1. Nb3Co2NiSi3 (P3m1, No. 156), +1% [0001] uniaxial strain: optB88-vdW density of states within about 0.2 eV of the Fermi energy 0.406 states/eV per atom
2. SiSn (P3m1, No. 156): r²SCAN V/N 27 A^3/atom
3. CrB-type VB (Cmcm, No. 63), -4.5% [010] uniaxial strain: PBEsol+DMFT theoretical energy band gap 0.0 eV; vs measured: unstrained VB (Cmcm): band gap 0 eV (metallic, no gap)
4. CaCoS2O8 (C2/m, No. 12): r2SCANh theoretical energy band gap 3.7 eV
5. Ga2Si2O7 (C2/m, No. 12), under uniaxial strain of -3.6% in the [001] direction, other dimensions fixed: HSE theoretical minimum direct band gap 5.918 eV
6. PdS2 (Pnnm, No. 58), +3.6% biaxial strain parallel to (100): TM theoretical energy band gap 0.0 eV; vs measured: unstrained PdS2 (Pbca): band gap 0.7 eV
7. Mn2Fe5Pd3 (P2/m, No. 10): GGA-PBEsol (remark: doubtful) V/N 12 A^3/atom
8. Nb2Co (P-3m1): vdW-DF-C09 net magnetic moment μ 0.3 μB/atom
9. PtPdHgIn (Pmmm, No. 47), under 12 GPa pressure: r²SCAN theoretical energy band gap 0.0 eV
10. B4BiAsSb2 (Amm2, No. 38), -0.8% biaxial strain parallel to (001): G0W0+BSE median photon energy hν for optical transitions 4.697 eV
11. Hf4AlC3 (P6_3/mmc, No. 194): r²SCAN V/N 15 A^3/atom
12. Ba3HfMn2O9 (P-3m1), +1.5% shear strain between [0001] and [11-20]: HSE theoretical minimum direct band gap 2.725 eV, maximum local spin moment 2.937 μB